PBE+U predicts that layered LiCoO2 in R-3m (at 3 GPa) has an average volume per atom of 8.1 Å³ per atom. Experiment gives LiCoO2 (R-3m) at ambient pressure a volume of 8.04 Å³/atom (298 K, diffraction).
r2SCAN+D3(BJ) gives zinc-blende ZnS in F-43m (+1.6% biaxial strain in the (001) plane) an electron effective mass m* of 0.20 m_e. Experimentally, unstrained ZnS (zincblende, F-43m) has an electron mass of 0.34 m_e (average mass at zone centre).
r2SCAN+D3(BJ) predicts that zinc blende BAs has an average volume per atom of 13.5 Å³ per atom. In experiments on it, the volume is 13.63 Å³/atom (diffraction).
PW91 gives zinc blende ZnO (biaxially strained by +1.5% in the (001) plane, cell otherwise fixed) a theoretical Eg (direct) of 0.655 eV. As measured, unstrained ZnO (zinc blende, F-43m) has a band gap of 3.27 eV.
DFT (PBEsol) predicts that NaBr in Cmcm (on the lattice of InBr) has a theoretical band gap Eg of 3.05 eV. In the lab, unstrained NaBr (NaCl structure, Fm-3m) shows a band gap of 7.5 eV (approximate value).
DFT (PBEsol) predicts that HfAu2Al in Fm-3m has a bulk modulus B of 160 GPa.
DFT (PBEsol) gives cubic BiAgCs2Cl6 (at 4 GPa) an electron effective mass m* of 0.37 m_e.
HSE06 hybrid DFT gives Li2AlGaTe4 in I-4 (remark: doubtful: it includes the strain energy of another functional's geometry) a ΔE_mix vs. I-42d LiGaTe2 and I-42d LiAlTe2 of 0.493 meV atom⁻¹.
PBEsol on HSE06 bands + spin-orbit coupling gives BN in P-6m2 (at 3 GPa) an isotropically averaged electron mobility μe at 300 K of 25.51 cm²/Vs, a basal-plane electron mobility at 300 K of 35.56 cm²/Vs, a μe along c at 300 K of 5.404 cm²/Vs, a direction-averaged hole drift mobility at 300 K of 63.83 cm²/Vs, a μh in the basal plane at 300 K of 90.04 cm²/Vs and a hole mobility along the c axis at 300 K of 11.41 cm²/Vs. Experimentally, BN (cubic, F-43m) has a hole mobility of 500 cm²/(V s) (5e+18 carriers per cm³, Hall mobility, p-type) and a hole mobility of 500 cm²/(V s) (300 K, p-type, acceptor concentration 5e18 cm-3). Experimentally, BN (cubic, F-43m) at ambient pressure has an electron mobility of 200 cm²/(V s) (300 K). Experimentally, BN (zincblende, F-43m) has an electron mobility of 200 cm²/(V s) (n-type, highest achieved, donor density 6e16 cm-3).
r2SCAN meta-GGA gives rock-salt BaTe in Fm-3m (+1% biaxial strain in the (001) plane) a hole eff. mass (directional harmonic avg.) of 0.438 m_e, an energy difference ΔE with respect to the unstrained lattice of 1.980 meV atom⁻¹ and a mean biaxial stress (tension positive) of 0.746 GPa.
DFT (PBEsol) gives Rb6TeSe2 in Immm an average volume per atom of 44.5 Å³ per atom.
PET-OMAD-S (machine-learned potential) predicts that Y4P3S in Pm-3m has an average volume per atom of 21.6 Å³ per atom.
DFT (PBE) gives antifluorite Be2C (remark: without LO-TO splitting) a maximum zone-center phonon frequency (no LO-TO splitting) of 694 cm⁻¹.
DFT (PBEsol) gives potassium yttrium oxide (KYO2) in R-3m a Debye characteristic temperature from elastic data of 471.7 K.
DFT (PBEsol) gives calcium boride (CaB6) in Pm-3m a bulk modulus B of 153 GPa. Experimentally, it has a bulk modulus of 170 GPa (powder, synchrotron XRD in a diamond anvil cell at room temperature).
DFT (PBEsol) gives mercury beryllium sulfide (HgBeS2) in R3m an average volume per atom of 19.3 Å³ per atom.
WC gives rock-salt ZrC in Fm-3m an average volume per atom of 12.8 Å³ per atom. Experiment gives it a volume of 12.98 Å³/atom (298 K, diffraction).
DFT (PBEsol) predicts that fluorite-type Sn2Pt (under uniaxial strain of +3% in the [111] direction, other dimensions fixed) has a phonon-induced electrical resistivity parallel to the basal plane at 300 K of 13.06 uOhm cm, a phonon resistivity ρph parallel to c at T = 300 K of 12.99 uOhm cm, a λep of 0.377 and an electronic mean free path ℓ at 300 K of 11.85 nm.
DFT (PBEsol) gives zinc cadmium oxide (Zn3CdO4) in Pm-3m a bulk modulus B of 173 GPa.
DFT (PBEsol) predicts that L11 CuNi has a net magnetization of 0.06 μB/atom.
SevenNet-0+D3(BJ) (machine-learned potential) gives gallium aluminum nitride (GaAl3N4) in I-42m (-3% (100) biaxial strain) an average volume per atom of 10.4 Å³ per atom.
r2SCAN meta-GGA predicts that intermetallic RhIn3 in Pm-3m has an average volume per atom of 19.7 Å³ per atom.
DFT (PBEsol) predicts that CsCl-type RuTi (at 6 GPa) has a cell parameter a of 3.020 angstrom, a theoretical density of 8.981 g cm⁻³, a ⟨dNN⟩ of 2.615 angstrom, a shortest Ti–neighbor distance in the first coordination shell of 2.615 angstrom, a distance from Ti to its farthest first-shell neighbor of 2.615 angstrom and a change in cell volume of -2.398 %. In the lab, RuTi (B2, Pm-3m) at ambient pressure shows a = 3.067 Å.
DFT (PBE) predicts that zinc blende SiGe has a hole eff. mass (directional harmonic avg.) of 0.150 m_e.
DFT (PBE) predicts that base-centered orthorhombic (BCO) NiTi has a density of electronic states g(E) within roughly 0.2 eV on either side of the Fermi level of 0.656 states/eV per atom and a Fermi velocity averaged over the Fermi surface of 2.136 10⁵ m/s.
DFT (PBEsol) gives rock-salt ScS in Fm-3m (+0.8% uniaxial strain along [001]) a density of electronic states g(E) within roughly 0.2 eV on either side of the Fermi level of 0.510 states/eV per atom, a Fermi velocity averaged over the Fermi surface of 7.442 10⁵ m/s, an unscreened plasma energy averaged over polarisation directions of 6.797 eV, a free-carrier plasma energy in the ab plane of 6.823 eV, an intraband plasma frequency ωp (E ∥ c) of 6.745 eV and an orientationally averaged ρλ figure of merit of 8.386 10⁻¹⁶ Ω m².
DFT (PBE) gives AlBaGeH in P3m1 (+2% (0001) biaxial strain) a hole eff. mass (directional harmonic avg.) of 0.526 m_e.
DFT (PBE) predicts that sellaite (MgF2) (-1% [001] uniaxial strain) has an electron effective mass m* of 0.53 m_e.
DFT (PBE) gives intermetallic AlCo2Ag in P4/mmm a net magnetization of 0.53 μB/atom.
DFT-LDA predicts that rock-salt LaAs in Fm-3m has an average volume per atom of 27.9 Å³ per atom. Measurements on it find a volume of 28.72 Å³/atom (diffraction).
DFT (PBE) predicts that hcp Lu (at 4 GPa) (remark: doubtful) has a Fermi velocity averaged over the Fermi surface of 3.154 10⁵ m/s.
DFT (PBE) gives hexagonal close-packed Mg (+1% (0001) biaxial strain) an average volume per atom of 23.2 Å³ per atom. In experiments on unstrained Mg (P63/mmc), the volume is 23.24 Å³/atom (diffraction).